Formula	Space group	System	experiment	Functional	Volume per atom [Å³ per atom]
Sn3Ge3N8	P-6	-1% biaxial strain parallel to (0001)	-	PBEsol	14.0
V5BSi3	P63/mcm	-	-	PBE	12.1
ZrTiSiGe	Pm	-	-	MACE-MPA-0 (machine-learned potential)	16.9
CaMgNH	I41md	-	-	PBE+D3(BJ)	13.0
Sb2TiAlO6	Pmm2	2.5 GPa	-	PBEsol	11.8
ZrTi2PtSi4	Pm	-1% biaxial strain parallel to (001)	-	PET-OMat-S (machine-learned potential)	15.7
Ti2CrN3	P-3m1	-	-	SevenNet-0 (machine-learned potential)	9.5
ZnS	P63/mmc	started as P63/mmc	ZnS (16-layer polytype, P63mc): volume 19.78 Å³/atom (diffraction)	LDA	20.7
Mo2S3Se	P3m1	uniaxial strain ε = +2.4% along [1-100]	-	PBE+D3(BJ)	18.1
AlVO4	I-4m2	-0.5% biaxial strain parallel to (100)	-	PW91	10.4
RuPt	P4/mmm	-1.6% biaxial strain parallel to (001)	-	r2SCAN	14.2
Ta5W2C7	R-3m	uniaxial strain ε = -1% along [1-100]	-	PET-OMat-S (machine-learned potential)	11.0
Mo6PtAl	Pm-3	+1.6% biaxial strain in the (110) plane	-	EAM (force field)	16.5
HfTi6C7	R-3m	-4.5% biaxial strain in the (0001) plane	-	PBE	9.9
CSi5	P31m	-	-	PET-OMat-S (machine-learned potential)	16.5
NbW3Se6Te2	Pm	uniaxial strain ε = -0.8% along [010]	-	optB88-vdW	23.2
Hg2SnSe4	I-4	-	volume 27.55 Å³/atom (diffraction)	PBEsol	27.7
Ga4Se3S	P3m1	-1.5% biaxial strain parallel to (0001)	-	r²SCAN+D3(BJ)	23.2
ThCoGa4	Cmcm	uniaxial strain ε = -4.5% along [001]	-	r²SCAN+SOC	17.4
Ga3SbAs2	Imm2	-	-	PBE	26.3
MnPt3O8	C2/m	+0.75% biaxial strain in the (001) plane	-	MACE-MPA-0 (machine-learned potential)	11.2
Sn4SSe2Te	Pm	-	-	rev-vdW-DF2	28.1
Sc3InN4	R-3m	-	-	PET-OMAD-S+D3(BJ) (machine-learned potential)	11.2
CoAl2O4 spinel	-	uniaxial strain ε = -1.2% along [110]	-	LDA	9.1